Calculated properties

Formula & Symmetry & observed & Theory & ΔE_f [eV/atom] \\
\hline
CsCl-type TmIr & - & - & DFT (r2SCAN) & -1.03 \\
Rb2SnI4Cl2 & I4/mmm & - & DFT (r2SCAN) & -1.24 \\
SrBe2N2 & P4/mbm & - & DFT (r2SCAN) & -1.20 \\
Eu2H2S & P-3m1 & - & DFT (r2SCAN) & -1.37 \\
BaZrF6 & Cmme & - & DFT-PBEsol & -3.87 \\
RbNa2I3 & P-3m1 & - & DFT-PBE & -1.34 \\
KTcO(PO4) & C2/m & - & DFT (r2SCAN) & -2.15 \\
Ta2O3Cl4 & C2/m & - & DFT (r2SCAN) & -2.29 \\
C2H6O2S & Cmcm & formation enthalpy = -449.8 kJ/mol, or -0.4238 eV/atom (quoted from NIST WebBook) & r2SCAN+D4 & -0.49 \\
LiTaF6 & R-3 & - & r2SCAN+rVV10 & -3.51 \\
GaTaO3 & R-3 & - & DFT (r2SCAN) & -2.33 \\
GeSbO3Br & R3m & - & r2SCAN+rVV10 & -1.33 \\
Li2Pt(OH)6 (lithium hexahydroxoplatinate(IV)) & R-3 & - & r2SCAN+rVV10 & -1.25 \\
In(OH)3 (indium hydroxide) & P1 & In(OH)3 (Im-3): formation enthalpy = -895 kJ/mol (298 K) & r2SCAN+rVV10 & -1.36 \\
Cs2MgBrCl3 & Pnma & - & HSEsol & -2.06 \\
Na2H(OH) & Pnma & - & DFT-PBE & -0.85 \\